crystal & space group & case & experiment & functional & atomic volume [Å³/atom] \\
\hline
YLuCo2 & Pm, no. 6 & - & - & SevenNet-l3i5 (machine-learned potential) & 19.2 \\
Ba2SrB2O6 & C2/m, no. 12 & - & - & PBEsol & 14.4 \\
ScAlWO6 & P-31c, no. 163 & - & - & MACE-MPA-0 (machine-learned potential) & 11.2 \\
Ca2RhNiZn & Imm2, no. 44 & under 3 GPa & - & r2SCAN & 18.7 \\
Mg2SiO4 & Cmc21 & at 20 GPa & Mg2SiO4 (Pnma) at ambient pressure: volume 10.37 Å³/atom (295 K, diffraction) & PET-MAD-S 1.6 (machine-learned potential) & 7.9 \\
VCo3Al2 & P4/mmm, no. 123 & - & - & LDA & 11.0 \\
InGaPAs & R3m, no. 160 & -1.5% equibiaxial strain in (0001) & - & HSE06 & 23.8 \\
CdI2-type SiS2 & P-3m1, no. 164 & - & SiS2 (I-42d): volume 21.34 Å³/atom (diffraction) & vdW-DF3-opt2 & 18.1 \\